DFT results

formula, symmetry, system, method, remark, result, experimental value
orthorhombic V₅Pb, Cmmm, -, hybrid DFT (HSE06), without LO-TO splitting, highest phonon wavenumber at q = 0 (without LO–TO splitting) 327 cm-1, -
Y5Pb2O12, C2/m, -, MACE-MPA-0 (machine-learned potential), -, min. optical phonon freq. at Γ (imag. as negative) 61.34 cm-1, -
InAl2PAs2, Imm2, -, MACE-MPA-0 (machine-learned potential), -, atomic volume 24.3 Å^3/atom, -
Cu2ScAlS3Se, P1, -, DFT (PBEsol), -, atomic volume 19.7 Å^3/atom, -
cubic KNbF₆, Fm3̄m, -, DFT (PBEsol), without LO-TO splitting, highest phonon wavenumber at q = 0 (without LO–TO splitting) 670 cm-1, -
tetragonal Hf₂NbSn, P4/mmm, -, hybrid DFT (HSE06), -, ΔH_f -0.30 eV per atom, -
orthorhombic IrRhAl₂, Cmme, -, BEEF-vdW, -, atomic volume 14.3 Å^3/atom, -
rhombohedral InAl₃Sb₂As₂, R3m, -, PET-OMAD-S (machine-learned potential), -, shear modulus (VRH average) 27.78 GPa; Young's modulus (Voigt–Reuss–Hill average) 71.33 GPa; second-order elastic constant C11 98.45 GPa; second-order elastic constant C12 35.97 GPa; second-order elastic constant C13 30.10 GPa; second-order elastic constant C33 105.7 GPa, -
tetragonal NaCd₂AlSe₄, I4̄, pressure: 2 GPa, PET-OMat-S+D3(BJ) (machine-learned potential), -, atomic volume 26.3 Å^3/atom, -
RbNaZn2As2, P-3m1, -, DFT (r2SCAN), -, theoretical E_g (direct) 0.850 eV, -
tetragonal Ag₂LiSbTe₄, I4̄2m, -, PET-OMAD-S (machine-learned potential), -, bulk modulus B_0 36 GPa, -
tetragonal PdAgSn₄, P4/mmm, -, DFT (r2SCAN), -, electronic DOS in a window of about ±0.2 eV centered on the Fermi energy 0.388 states/eV per atom; polarization-averaged intraband plasma energy 6.594 eV; unscreened plasma energy in the basal plane 6.301 eV; c-axis unscreened plasma energy 7.145 eV; directionally averaged resistivity–mean free path product 12.07 10⁻¹⁶ Ω m²; product of resistivity and electron mean free path in the ab plane 12.94 10⁻¹⁶ Ω m², -
orthorhombic MgMoO₄, Cmcm, -, sX-LDA, -, theoretical E_g (direct) 5.257 eV, "MgMoO4 (C2/m): optical gap 4.97 eV (the energy at which the edge's Urbach tails converge, from 100 to 500 K, by optical absorption, on a single crystal)"
tetragonal MnSn₂, I4/mcm, -, WC, -, electronic DOS in a window of about ±0.4 eV centered on the Fermi energy 0.698 states/eV per atom; spin polarisation near the Fermi level -21.92 %; maximum site-projected spin moment 2.722 Bohr magnetons, "ordered moment 2.33 μB (for Mn, neutron diffraction)"
tetragonal Cs₂Na₂Mg₄As₃P, I4mm, pressure: 8 GPa, DFT (r2SCAN), -, min. optical phonon freq. at Γ (imag. as negative) 63.36 cm-1; mean electronic dielectric constant ε_∞ 6.496; directionally averaged long-wavelength refractive index 2.549, -
monoclinic Cs₄Ca₂Te₃S, Cm, -, DFT (r2SCAN), -, minimum distance from Te to its nearest neighbors 3.046 Å; largest Te–ligand distance in the first coordination shell 3.079 Å, -
rhombohedral CaIn₂TiO₆, R3, -, DFT (r2SCAN), doubtful, hole effective mass (harmonic mean over directions) 3.902 mₑ, -
Ni6Zn2C, Fm-3m, -, DFT (r2SCAN), -, dimensionless electron–phonon coupling λ_el-ph 0.069; electron mean free path at 300 K 30.68 nm, -
monoclinic CsRb₂Ir₃S₆, Cm, -, DFT (r2SCAN), -, min. optical phonon freq. at Γ (imag. as negative) 71.84 cm-1, -
tetragonal MgLa₂Ga₃, P4/mmm, -, DFT (PBEsol), -, min. optical phonon freq. at Γ (imag. as negative) 61.02 cm-1, -
rhombohedral In₃GaSe₄, R3m, +1.6% uniaxial deformation along [112̄0], rVV10, -, atomic volume 29.6 Å^3/atom, -
tetragonal Hf₂Pd₃Ag, P4mm, -, rev-vdW-DF2, -, electronic DOS in a window of about ±0.2 eV centered on the Fermi energy 0.356 states/eV per atom, -
fluorite-type AuIn₂, -, "ε = +1.6% along [111], all other strain components zero", hybrid DFT (HSE06), -, theoretical band gap 0.00 eV, "unstrained AuIn2 (Fm-3m): band gap 0 eV (a metal, no gap)"
trigonal TlGeP, P3m1, -, DFT (r2SCAN), -, min. optical phonon freq. at Γ (imag. as negative) 32.11 cm-1, -
monoclinic La₂Hf₂O₇, C2/m, -, r2SCAN+D3(BJ)-ATM, without LO-TO splitting, highest phonon wavenumber at q = 0 (without LO–TO splitting) 802 cm-1, "La2Hf2O7 (pyrochlore, Fd-3m): highest zone-centre phonon 755 cm⁻¹ (powder, highest Raman-active mode, F2g, Raman spectroscopy)"
rhombohedral Sn₃Si₅, R3m, -, DFT (r2SCAN), without LO-TO splitting, highest phonon wavenumber at q = 0 (without LO–TO splitting) 465 cm-1, -
L12 Pd3Sn, Pm-3m, +2% biaxial strain in the (110) plane, MACE-MPA-0 (machine-learned potential), -, atomic volume 17.1 Å^3/atom, unstrained Pd3Sn (Pm-3m): volume 15.71 Å³/atom (diffraction)
orthorhombic AuAlSeTe, I2₁2₁2₁, -, DFT (r2SCAN), -, ΔH_f -0.44 eV per atom, -
tetragonal Ta₅V, P4/mmm, +1.5% uniaxial deformation along [110], DFT (PBEsol), without LO-TO splitting, highest phonon wavenumber at q = 0 (without LO–TO splitting) 209 cm-1, -
rhombohedral TlHF₂, R3̄m, +0.5% uniaxial deformation along [0001], DFT (PBEsol), doubtful: two programs disagree under PBEsol, total (electronic + ionic) dielectric constant 14.8, -
rhombohedral CdHfO₃, R3̄, -, PET-OMAD-S (machine-learned potential), -, atomic volume 13.0 Å^3/atom, -
tetragonal SnO₂, I4̄, -, DD-PBE0, -, theoretical band gap 6.02 eV, SnO2 (P42/mnm): band gap 3.7 eV (n-type)